DFT results

| formula | symmetry | case | method | remark | result | measured |
|---|---|---|---|---|---|---|
| CrB2 (chromium diboride) | R-3m | - | MACE-MPA-0 (machine-learned potential) | - | volume per atom 7.8 Å³/atom | CrB2 (P6/mmm): volume 7.82 Å³/atom (diffraction) |
| LiMnO2 (lithium manganese dioxide) | Fddd | Ag_{Li}, 1 of 8 replaced | PBEsol+DMFT | - | maximum PM-phase persistent d-shell moment 3.903 μ_B; maximum short-time (τ = 0) d-shell moment 3.989 μ_B | - |
| ordered Sr0.7Ca0.3 | P-1 | - | optB88-vdW | doubtful: it includes the strain energy of another functional's geometry | formation energy per atom 0.02 eV/atom | - |
| PrCrO4 | I41/amd | (110) surface, 7.7 Å film | DFT-PBEsol | - | mean distance to the closest neighbouring atom 1.801 Å; geometric slab thickness excluding atomic radii 7.005 Å; shortest nearest-neighbor distance 1.669 Å | - |
| Mg2Zn4S3Se3 | Pm | Br_{Se} (site 3 of 3), 1 of 6 replaced | DFT-PBEsol | - | computed maximum bandgap in the neighbourhood of the Fermi energy 1.730 eV; computed HOMO-LUMO energy gap ΔE_HL 0.000 eV | - |
| Ga2Al5P7 | Imm2 | Ni_{Ga}, 1 of 4 replaced | DFT-r2SCAN | doubtful: the moment doesn't fit the electron count, so bands are partly filled on this k-mesh | net spin magnetisation per cell 1.667 μ_B; max. atomic spin moment m_s 0.934 μ_B | - |
| Tl2InTiCl6 | R-3 | - | vdW-DF | - | electronic density of states near the Fermi level (within about 0.4 eV) 0.414 states/eV per atom; spin polarization P close to the Fermi level 99.60 %; max. atomic spin moment m_s 0.938 μ_B | - |
| SrAs2Se2S2 | P1 | - | DFT-r2SCAN | - | density ρ 3.858 g/cc; mean distance to the closest neighbouring atom 2.395 Å; lattice constant a 5.713 Å; b-axis lattice constant 6.072 Å; c-axis length 6.242 Å; average S nearest-neighbor distance 2.245 Å | - |